Calculated properties

Compound  Symmetry  Functional  Volume [Å³ per atom]  expt.
NbPd3  Pmmn  MACE-MPA-0 (machine-learned potential)  16  NbPd3 (I4/mmm): volume = 15.01 Å³/atom (diffraction)